DFT results

At the r2SCAN meta-GGA level, tetragonal lithium zinc thiophosphate (space group No. 82) shows an ε∞ (r2SCAN) of 4.60.
At the r2SCAN meta-GGA level, trigonal RbBaAlF6 (space group No. 156) shows an ε∞ (r2SCAN) of 2.28.
According to r2SCAN meta-GGA, monoclinic K2CuAuCl6 (space group No. 12) has an ε∞ (r2SCAN) of 19.39.
At the r2SCAN meta-GGA level, Ba2HfZrO6 (space group Fm-3m) shows an ε∞ (r2SCAN) of 4.41.
At the r2SCAN meta-GGA level, cubic ScAlF6 (space group No. 225) shows an ε∞ (r2SCAN) of 2.00.
According to r2SCAN meta-GGA, trigonal Be(BF4)F (space group No. 159) has an ε∞ (r2SCAN) of 1.54.
According to r2SCAN meta-GGA, rhombohedral K2BiScTe4 (space group No. 166) has an ε∞ (r2SCAN) of 8.53.
At the r2SCAN meta-GGA level, monoclinic KSbS2 (space group No. 9) shows an ε∞ (r2SCAN) of 6.05.
At the r2SCAN meta-GGA level, monoclinic NiZr2S4 (space group No. 8) shows an ε∞ (r2SCAN) of 16.02.
At the r2SCAN meta-GGA level, rhombohedral Ge2SeS (space group No. 160) shows an ε∞ (r2SCAN) of 14.17.
According to r2SCAN meta-GGA, monoclinic lithium triborate (space group No. 5) has an ε∞ (r2SCAN) of 2.87.
At the r2SCAN meta-GGA level, rhombohedral Cs3SbBr6 (space group No. 148) shows an ε∞ (r2SCAN) of 3.14.
At the r2SCAN meta-GGA level, hexagonal Li2SrSn (space group No. 186) shows an ε∞ (r2SCAN) of 12.51.
At the r2SCAN meta-GGA level, sulvanite-type Cu3NbTe4 shows an ε∞ (r2SCAN) of 8.96.
At the r2SCAN meta-GGA level, CsK2P (space group Fm-3m) shows an ε∞ (r2SCAN) of 5.81.
According to r2SCAN meta-GGA, LuBr3 (space group R-3) has an ε∞ (r2SCAN) of 3.30.
At the r2SCAN meta-GGA level, hexagonal TlCu3S2 (space group No. 194) shows an ε∞ (r2SCAN) of 6.24.
At the r2SCAN meta-GGA level, LiLaS2 (space group R-3m) shows an ε∞ (r2SCAN) of 5.40.
According to r2SCAN meta-GGA, triclinic Rb3SbBrCl5 (space group No. 1) has an ε∞ (r2SCAN) of 2.88.
At the r2SCAN meta-GGA level, monoclinic barium disulfide (space group No. 15) shows an ε∞ (r2SCAN) of 4.61.
According to r2SCAN meta-GGA, rhombohedral RbYO2 (space group No. 166) has an ε∞ (r2SCAN) of 3.45.
According to r2SCAN meta-GGA, chalcopyrite BeGeN2 has an ε∞ (r2SCAN) of 4.93.
At the r2SCAN meta-GGA level, monoclinic aluminum phosphate (space group No. 4) shows an ε∞ (r2SCAN) of 2.05. Experimentally, AlPO4 (P3221) has an electronic permittivity of 2.32 (in the basal plane, optical value quoted from Weber's handbook).
At the r2SCAN meta-GGA level, triclinic Lu10O11(SeO3)4 (space group No. 1) shows an ε∞ (r2SCAN) of 3.68.